| crystal | space group | functional | result | observed |
|---|---|---|---|---|
| Gd₂LiN₂ | P4/nmm, #129 | r2SCAN meta-GGA | D_calc 7.09 g/cm³; formation energy with respect to competing phases 26 meV atom⁻¹; atomization energy per atom 5.24 eV/atom; DOS at the Fermi level 0.08 per eV per atom | - |
| Co₂DyGe₂ | I4/mmm, #139 | DFT (PBE) | D_calc 8.93 g/cm³; formation energy with respect to competing phases -83 meV atom⁻¹; DOS at the Fermi level 0.61 per eV per atom | - |
| Li₂Ni₃O₅ | C2/m, #12 | r2SCAN+U | formation enthalpy -1.44 eV/atom | - |
| BeK₄P₂ | R3̄m, #166 | DFT (PBE) | cell volume per atom 32.7 Å3/atom | volume = 32.36 Å³/atom (diffraction) |